Simulation summary

neodymium scandium selenide (NdScSe3) in No. 62
functional: HSE06
remark: 4f levels left out
calculated energy gap: 0.7 eV

YScAl2C2O2 in R-3m
functional: DD-r²SCANH with spin-orbit coupling
calculated energy gap: 1.6 eV

strontium phosphide (SrP2) in No. 14
functional: r2SCAN
calculated energy gap: 1.1 eV
experimental value: band gap = 1.3 eV (UV-vis spectroscopy)

Cu-Ag compound Cu7Ag in No. 123
functional: r2SCAN
calculated energy gap: 0.0 eV

barium tantalum oxide (Ba4Ta2O9) in No. 165
functional: r2SCAN
calculated energy gap: 4.2 eV

In2SiS3 in No. 2
functional: HSE06
calculated energy gap: 1.8 eV

AlGeAs in No. 160
functional: r2SCAN
calculated energy gap: 0.9 eV

Zn2TeS in No. 160
functional: HSE06
calculated energy gap: 1.3 eV
experimental value: ZnS0.5Te0.5 (alloy): band gap = 2.36 eV

Cd3Se2S in No. 9
functional: HSE06
calculated energy gap: 1.6 eV

LaBiO2I2 in Pmma
functional: DD-r²SCANH with spin-orbit coupling
calculated energy gap: 3.5 eV

ilmenite-type TiZnO3
functional: HSE06+D3
calculated energy gap: 4.9 eV
experimental value: band gap = 3.1 eV

Cu2ZnSnS4 in Pmn21
functional: HSE06
calculated energy gap: 1.2 eV

MgAg2GeS4 in No. 82
functional: HSE06
calculated energy gap: 2.5 eV

silver indium tin selenide (AgInSnSe4) in No. 82
functional: DD-r²SCANH with spin-orbit coupling
calculated energy gap: 1.7 eV
experimental value: AgInSnSe4 (tetragonal): band gap = 0.94 eV

V-Mn-Ru compound V5Mn4Ru in No. 123, non-spin-polarized
functional: r2SCAN
calculated energy gap: 0.0 eV

Y-Ti-Al compound Y2TiAl3 in No. 166
functional: r2SCAN
calculated energy gap: 0.0 eV